Calculated properties

beta-GaSe (P63/mmc) | PBE+D3(BJ) | lattice constant a: 3.777 Å | lattice constant c: 15.96 Å; vs experimental value: a = 3.755, c = 15.94 Å (hexagonal)
MoSeTe (P-6m2, No. 187), Bi replacing Se, 1 in 8 | rev-vdW-DF2 | lattice constant a: 3.450 Å | lattice constant c: 13.37 Å | mean distance from the doped site to its 3 nearest neighbours: 2.836 Å | change in volume per atom: 0.741 %
BeAuSb (Cmc2_1, No. 36) | PBEsol | lattice constant a: 4.344 Å | lattice constant b: 7.528 Å | lattice constant c: 7.192 Å
PtTiSi (F-43m, No. 216) | PBE | lattice constant a: 5.902 Å | density: 8.758 g/cm³ | mean distance to the nearest neighbour: 2.556 Å | shortest distance between two atoms: 2.556 Å
ZrHf3O8 (Amm2, No. 38) | PBE | lattice constant a: 3.601 Å | lattice constant b: 7.199 Å | lattice constant c: 10.52 Å
alpha-quartz GeO2 (P3221), Bi substituting for Ge, 16.7% Bi | PBEsol | lattice constant a: 5.018 Å | lattice constant c: 6.045 Å | mean distance from the doped site to its 4 nearest neighbours: 2.133 Å | change in volume per atom: 6.463 %
TiWS2Te2 (P-6m2, No. 187) | PBE+D3(BJ) | lattice constant a: 3.253 Å | lattice constant c: 13.45 Å
MoTaSe4 (P-6m2, No. 187), Bi replacing Se (next to 3 Ta), 1 in 16 | r²SCAN+D3(BJ) | lattice constant a: 3.343 Å | lattice constant c: 13.34 Å | mean distance from the doped site to its 3 nearest neighbours: 3.001 Å | change in volume per atom: 0.915 %
CuAu-ordered Ga2AsSb (P-4m2, No. 115), Si replacing As, 1 in 8 | PBEsol | lattice constant a: 4.164 Å | lattice constant c: 5.912 Å | mean distance from the doped site to its 4 nearest neighbours: 2.426 Å | change in volume per atom: -0.500 %
LiMg2Ga (Fm-3m) | LDA | lattice constant a: 6.528 Å | density: 2.991 g/cm³ | mean distance to the nearest neighbour: 2.827 Å | shortest distance between two atoms: 2.827 Å; vs experimental value: a = 6.569 Å (diffraction)
AlInPAs (Pmm2, No. 25) | r²SCAN | lattice constant a: 4.070 Å | lattice constant b: 4.097 Å | lattice constant c: 5.794 Å | density: 4.257 g/cm³ | mean distance to the nearest neighbour: 2.455 Å | mean distance from Al to its 4 nearest neighbours: 2.432 Å
Mo2NbCN2 (P3m1, No. 156) | PBE | lattice constant a: 2.924 Å | lattice constant c: 8.545 Å
zinc-blende gallium(III) arsenide (F-43m, No. 216), Pb replacing Ga, 1 in 16 | PBE | lattice constant a: 5.825 Å | mean distance from the doped site to its 4 nearest neighbours: 2.758 Å | change in volume per atom: 3.039 %
Al2InN2As (P3m1, No. 156) | PBEsol | lattice constant a: 3.493 Å | lattice constant c: 8.941 Å | density: 4.775 g/cm³ | mean distance to the nearest neighbour: 2.061 Å | shortest distance between two atoms: 1.862 Å
ZnMgO2 (P3m1, No. 156), F replacing O (site 6 of 6), 1 in 18 | PBEsol | lattice constant a: 3.275 Å | lattice constant c: 15.61 Å | mean distance from the doped site to its 4 nearest neighbours: 2.178 Å | change in volume per atom: 1.827 %
BiSb3Se3Te3 (Cm, No. 8), P replacing Se (site 2 of 3), 1 in 9 | PBE+D3(BJ) | lattice constant a: 7.184 Å | lattice constant b: 4.135 Å | lattice constant c: 19.47 Å | mean distance from the doped site to its 3 nearest neighbours: 2.673 Å | change in volume per atom: -1.694 %
InNb4C3 (P6_3/mmc, No. 194) | PBEsol | lattice constant a: 3.140 Å | lattice constant c: 24.75 Å
FePtPdNi (Pmmm), Co substituting for Pt, 12.5% Co | PBEsol | lattice constant a: 3.611 Å | lattice constant b: 3.761 Å | lattice constant c: 3.799 Å | mean distance from the doped site to its 12 nearest neighbours: 2.582 Å | change in volume per atom: -1.156 %
Sn2Cr (P6_422, No. 181) | PBEsol | lattice constant a: 5.248 Å | lattice constant c: 7.441 Å | density: 8.123 g/cm³ | mean distance to the nearest neighbour: 2.895 Å | shortest distance between two atoms: 2.895 Å
ZrAsBr, sheet | LDA | lattice constant a: 3.736 Å | height between the outermost atoms: 3.222 Å
In4Sb3P (P-43m), Sn substituting for In, 1 in 16 | PBE | lattice constant a: 6.482 Å | mean distance from the doped site to its 4 nearest neighbours: 2.834 Å | change in volume per atom: 0.749 %
TaHfC2 (R-3m, No. 166), Cl replacing C, 1 in 14 | PBE | lattice constant a: 3.255 Å | lattice constant c: 15.99 Å | mean distance from the doped site to its 6 nearest neighbours: 2.535 Å | change in volume per atom: 3.474 %
GaIn2As3 (I-4m2, No. 119) | PBEsol | lattice constant a: 4.205 Å | lattice constant c: 17.88 Å
Ta2ZrSi6 (C222, No. 21) | PBE | lattice constant a: 4.884 Å | lattice constant b: 8.397 Å | lattice constant c: 6.698 Å